- In3P2As in P63mc: PET-OMat-S (machine-learned potential) (remark: without LO-TO splitting) highest optical phonon frequency at Γ 309 cm⁻¹
- Mg2Zn2Se3Te in Cm: DFT-PBEsol (remark: without LO-TO splitting) highest optical phonon frequency at Γ 298 cm⁻¹
- AgIrZrSc in F-43m: DFT-PBEsol (remark: without LO-TO splitting) highest optical phonon frequency at Γ 230 cm⁻¹
- La2Au2Ga in P4/mbm: DFT-PBEsol (remark: without LO-TO splitting) highest optical phonon frequency at Γ 147 cm⁻¹
- Hf4RhIn in P4/mmm: PET-OMat-S (machine-learned potential) (remark: without LO-TO splitting) highest optical phonon frequency at Γ 161 cm⁻¹
- OsRb2Cl4Br2 in I4/mmm: DFT-PBEsol (remark: without LO-TO splitting) highest optical phonon frequency at Γ 334 cm⁻¹
- Zr2TiAl3 in P63/mmc: DFT-PBEsol (remark: without LO-TO splitting) highest optical phonon frequency at Γ 448 cm⁻¹
- Al2PtBa2 in R-3m: DFT-PBEsol (remark: without LO-TO splitting) highest optical phonon frequency at Γ 338 cm⁻¹
- ZnPSeS2 in C2/m: PET-OMAD-S+D3(BJ) (machine-learned potential) (remark: without LO-TO splitting) highest optical phonon frequency at Γ 560 cm⁻¹
- Ga12Mg in Im-3: PET-OMat-S (machine-learned potential) (remark: without LO-TO splitting) highest optical phonon frequency at Γ 215 cm⁻¹
- Sb2SeTe2 in P-1: MACE-MPA-0+D3(BJ) (machine-learned potential) (remark: without LO-TO splitting) highest optical phonon frequency at Γ 184 cm⁻¹ [experiment: Sb2SeTe2 (rhombohedral tetradymite-type, R-3m): highest zone-centre phonon = 168 cm⁻¹ (300 K, polarised micro-Raman)]
- Al2In3P3Sb2 in R3m: PET-OMat-S+D3(BJ) (machine-learned potential) (remark: without LO-TO splitting) highest optical phonon frequency at Γ 430 cm⁻¹